Computed values

D0a NbNi₃ | GGA-PBEsol | volume per atom: 11.9 Å^3/atom; vs expt.: volume 12.44 Å³/atom (diffraction)
MoAs (space group I41md) | PET-OMat-S (machine-learned potential) | volume per atom: 16.4 Å^3/atom